compound; symmetry; case; experiment; functional; average volume per atom [Å³ per atom]
AlB2-type VB2; P6/mmm; -; volume 7.93 Å³/atom (295 K, diffraction); DFT (PBEsol); 7.7
ZnTe; -; -; volume 28.22 Å³/atom (diffraction); DFT (PBEsol); 27.9
wurtzite SiC; -; -1.5% biaxial strain in the (10-10) plane; unstrained SiC (P63mc): volume 10.34 Å³/atom (diffraction); EDIP (force field); 10.2
rock-salt CaSe; Fm-3m; at 2 GPa; -; MS2; 25.2
zinc-blende AlP; F-43m; -; -; DFT (PBE); 20.9
HfSiC2; R3m; -; -; MACE-MPA-0 (machine-learned potential); 13.5
SnTe; R3m; -; SnTe (Fm-3m): volume 31.45 Å³/atom (diffraction); DFT (LDA); 30.1
O3-NaRhO2; R-3m; -; volume 10.75 Å³/atom (diffraction); DFT (PBE); 11.3